Within r2SCAN+D4, IrBi4TeI in C2/m is found to have a V/N of 34 Å³/atom. orthorhombic cesium chloride (CsCl) in Amm2 was studied in HSE, where its calculated energy gap equals 6.3 eV. Experimentally, CsCl (Pm-3m) has a band gap of 8.3 eV. Within PBEsol+DMFT at 600 K with U = 8.5 eV and a fixed double counting, paramagnetic, tetragonal La3Co4Ge4 in I4/mmm (u: 8.5, double counting: fixed, kelvin: 600) is found to have a band gap of the paramagnetic state from DMFT of 0.0 eV, a DMFT mass renormalization of 1.9, a DMFT electronic specific heat coefficient per formula unit of 73.0 mJ/(mol K²), a maximum persistent local magnetic moment along one axis in the paramagnetic state (DMFT) of 0.5 Bohr magnetons and a maximum instantaneous local moment along a single axis (DMFT) of 1.50 Bohr magnetons. tetragonal Gd(OH)2Cl in P4mm was studied in r2SCAN+rVV10, where its V/N equals 14 Å³/atom. In the lab, Gd(OH)2Cl (P21/m) shows a volume of 12.00 Å³/atom (141 K, diffraction). Within r²SCAN, Ni2Co3O8 in R-3m is found to have a V/N of 10 Å³/atom. Within r2SCAN+U, monoclinic Sr2MnTeO6 in C2/m is found to have a V/N of 13 Å³/atom. Within r²SCAN, hexagonal lithium hexafluoroaurate (LiAuF6) in P63/m is found to have an E_form of -1.6 eV per atom. hexagonal Ba4Al3Si5 in P-6m2 was studied in r²SCAN, where its net spin moment equals 0.0 μB/atom. Within r²SCAN, orthorhombic lead manganite (PbMnO3) in Pnma is found to have an E_form of -1.7 eV per atom. Within PBEsol, Reuss's bound at 300 K, KGaTeO5 in P-1 is found to have a BR (300 K, PBEsol) of 47 GPa. Within a fit to the RPA's screening (on r2SCAN's bands), CaAl2Si2-type BaCd2As2 in P-3m1 is found to have a reciprocal screening length of 1.21 Å⁻¹. Within r²SCAN, rhombohedral EuB3O6 in R3 is found to have an elastic shear modulus of 102.3 GPa and a Young's modulus of 254 GPa.